r²SCAN run on Cu4Rh5O10 (C2/m) finished: largest atomic moment = 0.15 μB, magnetisation = 0.04 T, size of the spin polarisation at Fermi level = 53 %, lead of parallel spins over the best other order = 9 meV per magnetic atom
r²SCAN run on Ca2Ni7 (R-3m) finished: largest atomic moment = 0.61 μB, magnetisation = 0.28 T, size of the spin polarisation at Fermi level = 56 %
r2SCAN+U run on tetragonal CrF2 (P42/mnm, no. 136) finished: largest atomic moment = 3.16 μB, magnetisation = 1.12 T, lead of parallel spins over the best other order = 2.9 meV per magnetic atom; vs expt.: CrF2 (distorted rutile, P21/c): ordered moment = 3.96 μB (for Cr)
r²SCAN run on Sr2CrRuO6 (C2/m) finished: largest atomic moment = 2.15 μB, magnetisation = 0.00 T, lead of parallel spins over the best other order = -286 meV per magnetic atom
r²SCAN run on Fe3Si (Pm-3m) finished: largest atomic moment = 2.65 μB, magnetisation = 1.90 T, size of the spin polarisation at Fermi level = 5 %, lead of parallel spins over the best other order = 131 meV per magnetic atom; vs expt.: Fe3Si (Fm-3m): ordered moment = 2.4 μB (for Fe), saturation magnetisation = 1.24 T
r²SCAN run on orthorhombic ZnPt2Gd2 (Cmmm, no. 65) finished: largest atomic moment = 7.10 μB, magnetisation = 0.00 T, size of the spin polarisation at Fermi level = 0.0 %, lead of parallel spins over the best other order = -6 meV per magnetic atom
r2SCAN+U run on CoFe8Ga3O16 (P1) finished: largest atomic moment = 3.98 μB, magnetisation = 0.00 T, lead of parallel spins over the best other order = -37 meV per magnetic atom
r²SCAN run on EuIrSi (Pnma) finished: largest atomic moment = 6.66 μB, magnetisation = 0.00 T, size of the spin polarisation at Fermi level = 0.0 %, lead of parallel spins over the best other order = -4 meV per magnetic atom
r2SCAN+U run on triclinic CoNi3Li2O8 (P-1, no. 2) (remark: the magnetic order is undecided) finished: largest atomic moment = 0.97 μB, magnetisation = 0.09 T, lead of parallel spins over the best other order = -28 meV per magnetic atom
r²SCAN run on trigonal FeMnGe (P-3m1, no. 164) finished: largest atomic moment = 3.74 μB, magnetisation = 0.50 T, size of the spin polarisation at Fermi level = 23 %, lead of parallel spins over the best other order = -26 meV per magnetic atom
r2SCAN+rVV10 run on ReCl4 (Fdd2) finished: largest atomic moment = 1.50 μB, magnetisation = 0.00 T, lead of parallel spins over the best other order = -67 meV per magnetic atom
r²SCAN run on U2Co2In (P4/mbm) finished: largest atomic moment = 1.90 μB, magnetisation = 0.39 T, size of the spin polarisation at Fermi level = 39 %